When ilmenite-type NaMnCl3 (+3% (11-20) biaxial strain) is calculated with SevenNet-l3i5 (machine-learned potential), the V/N is 25 Å3/atom. When unstrained NaMnCl3 (R-3) is measured, the volume is 23.36 Å³/atom (diffraction).
When CdGeAs2 (#5) is calculated with r2SCAN meta-GGA, the V/N is 25 Å3/atom.
When CdYAl (#194) is calculated with HSE06 hybrid DFT, the V/N is 23 Å3/atom.
We ran r2SCAN meta-GGA on Cu2ZnSiS2Se2 (#42) and found that its V/N is 19 Å3/atom.
When cubic double perovskite Sr2AlTaO6 (under uniaxial strain of -1.2% in the [001] direction) is calculated with r2SCAN meta-GGA, the V/N is 12 Å3/atom.
When Sn4SiGe3 (#8) is calculated with DFT (PBEsol), the V/N is 28 Å3/atom.
When Ag2PdPt5 (#38) is calculated with r2SCAN meta-GGA, the V/N is 16 Å3/atom.
When KAlO3 (#99) is calculated with DFT (PBEsol), the V/N is 14 Å3/atom.
When ZrAuAl (#194) (under uniaxial strain of -3% in the [11-20] direction) is calculated with HSEsol, the V/N is 18 Å3/atom.
When IrCu3 (P-6m2) is calculated with r2SCAN meta-GGA, the V/N is 12 Å3/atom.
We ran DFT (PBEsol) on Cs3RbCu2P2 (#6) and found that its V/N is 31 Å3/atom.
When AlB3N4 (#8) (under uniaxial strain of +0.8% in the [100] direction) is calculated with rev-vdW-DF2, the V/N is 9 Å3/atom.